## Cl4NbOTl (C2, monoclinic)
r2SCAN+rVV10 results
energy separation to the next band at the valence band maximum: 0.80 eV
smallest splitting between the lowest and next conduction bands near the conduction band minimum: 1.90 eV
smallest energy separation to the next band among states near the valence band maximum: 0.71 eV
average in-plane electron effective mass: 0.91 mₑ

## Cs3Cu2Zn2Te7 (C2/m)
r2SCAN+rVV10 results
mass density: 5.58 g/cc
decomposition energy (negative if stable): 21 meV/atom
E_coh per atom: 2.90 eV/atom
total density of states (TDOS) at E_F: 0.19 per eV per atom

## PbBi2Po2Te2 (R-3m)
optB86b-vdW results
magnetic moment: 0.00 μB per atom

## HgO3Te (P21, monoclinic)
r2SCAN, of the electrons alone, at long wavelengths results
optical birefringence: 0.188
n: 2.266

## Mg3MoO6 (R3, rhombohedral)
BEEF-vdW results
magnetic moment: 0.00 μB per atom

## tetragonal BiIO
HSE06+D3 results
calculated band-gap energy: 2.42 eV
measured: band gap 1.8 eV

## CaCl6Cs2Sn (Fm-3m, cubic)
r2SCAN+rVV10 results
formation enthalpy: -2.18 eV/atom

## Ge2NiY (Immm, orthorhombic)
DFT-r2SCAN results
current spin polarisation (positive for majority spin): 0.0 %
smallest unscreened plasma frequency for any polarisation direction: 2.79 eV
ħω_p (largest principal component): 4.46 eV
resistivity scaling figure of merit ρ_0 × λ: 18.1 10⁻¹⁶ Ω m²
resistivity–mean free path product along the most favorable axis: 14.0 10⁻¹⁶ Ω m²
highest ρλ among the transport axes: 29.6 10⁻¹⁶ Ω m²

## Cu2F6KNa (P2/m, monoclinic)
DFT-r2SCAN results
calculated smallest direct gap: 1.28 eV

## KCu4S3 (P4/mmm)
DFT-PBEsol results
ratio of the largest to the smallest principal resistivity: 5.54
phonon-limited electrical resistivity at 300 K in the lowest-resistivity direction: 47.73 uOhm cm
square-wire resistivity ρ (w = 8 nm, T = 300 K): 70.9 uOhm cm

## BaIr2AsP (P31)
DFT-r2SCAN results
magnetic moment: 0.00 μB per atom

## Cl10K7Na3 (Cmmm, orthorhombic)
DFT-PBEsol results
optical dielectric constant: 2.43
wavenumber of the lowest optical phonon at the Γ point: 29 cm-1
wavenumber of the highest vibrational mode at the Brillouin zone center with TO–LO splitting: 226 cm-1
vibrational frequency of sodium moving in phase with its own copies: 94 cm-1

## Hg6TaTe4F9 (R3)
r2SCAN with independent particles and HSE06's gap, where absorption reaches 1 per μm results
photon energy at which the absorption coefficient reaches 1 μm⁻¹: 3.80 eV

## BaI2 (P4/nmm, tetragonal)
DFT-HSE06 results
magnetic moment: 0.00 μB per atom

## Ge6Li10O18Sr (P1, triclinic)
DFT-r2SCAN results
mass density: 3.67 g/cc
E_coh per atom: 4.74 eV/atom

## MgSSe (P213, cubic)
r2SCAN+rVV10 results
static dielectric constant used in the polaron calculation: 9.2

## PbTe (Pm-3m)
r2SCAN+rVV10, for the best-conducting or the mean polarisation results
remark: above a zero of ε1 at 0.99 eV that is too damped to count
lowest plasmon resonance energy (max-conductivity or avg. polarization): 15.10 eV

## rutile GeO2 (P42/mnm)
DFT-r2SCAN results
mass density: 6.22 g/cc
E_coh per atom: 5.00 eV/atom
measured: density 6.239 g/cm³ (α, tetragonal, 293 K), cohesive energy 340.9 kcal/mol (rutile)

## As2Cd (Pna21, orthorhombic)
r2SCAN+D4 with independent particles and r2SCAN+D4's gap, at long wavelengths results
IPA birefringence Δn(0) in the static limit: 0.103
independent-particle refractive index in the long-wavelength limit: 3.31
measured: As2Cd (I4122): size of the birefringence 0.36 (at 1300 nm, optically positive, infrared dispersion of the refractive indices)

## B2Li3 (I41/amd, tetragonal)
DFT-PBEsol results
mass density: 1.14 g/cc
total density of states (TDOS) at E_F: 0.37 per eV per atom

## GaLa3 (Pm-3m, cubic)
DFT-r2SCAN results
remark: the magnetic order is undecided
magnetic moment: 0.00 μB per atom

## NbRu (P4/mmm, tetragonal)
DFT-r2SCAN results
mass density: 10.18 g/cc
decomposition energy (negative if stable): 94 meV/atom
E_coh per atom: 6.56 eV/atom
total density of states (TDOS) at E_F: 1.13 per eV per atom

## Br2Cl2PdTl2 (Cmmm, orthorhombic)
r2SCAN+rVV10 results
magnetic moment: 0.00 μB per atom

## IO2PbSb (Cmcm, orthorhombic)
r2SCAN+rVV10 results
mass density: 7.49 g/cc
decomposition energy (negative if stable): -43 meV/atom
E_coh per atom: 3.87 eV/atom

## Fe7Mn (R-3m, rhombohedral)
DFT-r2SCAN results
transport spin polarization: 53 %
smallest unscreened plasma frequency for any polarisation direction: 4.89 eV
ħω_p (largest principal component): 5.66 eV
resistivity scaling figure of merit ρ_0 × λ: 10.7 10⁻¹⁶ Ω m²
resistivity–mean free path product along the most favorable axis: 8.7 10⁻¹⁶ Ω m²
highest ρλ among the transport axes: 12.1 10⁻¹⁶ Ω m²

## dolomite-type B2CaO6Sn
DFT-r2SCAN results
optical dielectric constant: 3.09
wavenumber of the lowest optical phonon at the Γ point: 170 cm-1
wavenumber of the highest vibrational mode at the Brillouin zone center with TO–LO splitting: 1397 cm-1

## BiTh (Fm-3m, cubic)
linear response in PBEsol, with spin-orbit coupling results
λ with SOC: 0.42

## BiCuOS (P4/nmm, tetragonal)
DFT-HSE06 results
calculated smallest direct gap: 1.58 eV
calculated E_gap with SO coupling: 1.00 eV
mass density: 8.31 g/cc
decomposition energy (negative if stable): -37 meV/atom
measured: band gap 1.07 eV (approximate)

## CaHN (R3m, rhombohedral)
DFT-r2SCAN results
magnetic moment: 0.00 μB per atom

## CaO2Tl2 (R-3m, rhombohedral)
r2SCAN+rVV10, averaged at 300 K results
average hole effective mass: 0.87 mₑ

## Nb6GeSb (Pm-3), (312) surface
DFT-r2SCAN results
surface formation energy: 2.12 J m-2

## B4Ir2NdRu2 (I41cd, tetragonal)
r2SCAN+rVV10 results
formation enthalpy: -0.55 eV/atom